Cl1 Mo1 Ru1 S4 (#129) by vdW-DF2 => lowest optical phonon frequency at Γ (imaginary shown as negative) -88.38 1/cm
Ge4 Ru1 (#152) by GGA-PBEsol (remark: doubtful: the average over energy may be far from the value at the Fermi level itself, and can even change the other way) => average DOS within approximately ±0.4 eV of the Fermi level 0.422 states/eV per atom
Ga4 S2 Se3 (#12) by PET-OMat-S (machine-learned potential) => Voigt–Reuss–Hill shear modulus 17.06 GPa, isotropic Young's modulus in the Voigt–Reuss–Hill (VRH) scheme 42.23 GPa, ν_VRH 0.238, polycrystalline P-wave velocity 3.147 km s⁻¹, vt (polycrystal) 1.846 km s⁻¹, Debye temperature ΘD from the average sound velocity 219.6 K
Cu1 Fe1 Sb1 (#129) by GGA-PBEsol => elastic modulus C13 75.05 GPa, elastic modulus C33 205.4 GPa, elastic modulus C44 46.85 GPa, maximum site-projected spin moment 2.256 μB, orbital contribution to the magnetic moment of the most magnetic element 0.080 μB, ν_VRH 0.313; vs experiment: ordered moment 1.5 μB (for Fe, neutron powder diffraction)
C4 Cr4 Lu1 (#87) by SevenNet-0 (machine-learned potential) => mean atomic volume 10.4 Å³ per atom
Bi1 Nb2 S6 (#12), -0.5% (001) biaxial strain by PET-MAD-S 1.6 (machine-learned potential) => strain energy 0.573 meV per atom, ⟨σ∥⟩ (tension positive) -0.771 GPa
C6H10O3 (P32) by DD-r2SCANH => theoretical Eg 9.00 eV
S2 Se2 Ti1 W1 (#187), +1.2% (0001) biaxial strain by r2SCAN+D3(BJ) => a-axis lattice constant 3.355 angstrom, unit-cell edge length c 12.40 angstrom, crystal density 6.232 g/cc, avg. NN distance rNN 2.492 angstrom, minimum distance from Ti to its nearest neighbors 2.443 angstrom, maximum distance from Ti to its first-shell neighbors 2.443 angstrom
Al7 Co1 Cu4 (#35), under an applied pressure of 4 GPa by GGA-PBEsol => mean atomic volume 13.3 Å³ per atom
Se8 Sn1 Ta2 V1 (#156), under uniaxial strain of -1% in the [11-20] direction by r2SCAN+rVV10 => mean atomic volume 23.1 Å³ per atom
Fe1 Pd1 Se4 (#14) by PET-OMat-S (machine-learned potential) => Voigt–Reuss–Hill shear modulus 49.64 GPa, isotropic Young's modulus in the Voigt–Reuss–Hill (VRH) scheme 126.9 GPa, ν_VRH 0.279, polycrystalline P-wave velocity 4.717 km s⁻¹, vt (polycrystal) 2.613 km s⁻¹, Debye temperature ΘD from the average sound velocity 329.4 K
Ba1 S4 Sn3 (#65) by HSEsol => theoretical Eg 0.31 eV
anti-Ruddlesden–Popper Ca4As2O (#139), +1.5% (100) biaxial strain by GGA-PBEsol => effective mass of electrons 0.26 m_0
Mn4 Ta5 W1 (#123) by HSE06 hybrid DFT => mean atomic volume 14.7 Å³ per atom
Mo2 N3 Ta1 (#155) by GGA-PBEsol => B0 371 GPa
Cr1 Ni6 Pt1 (#123) by GGA-PBEsol => theoretical Eg 0.00 eV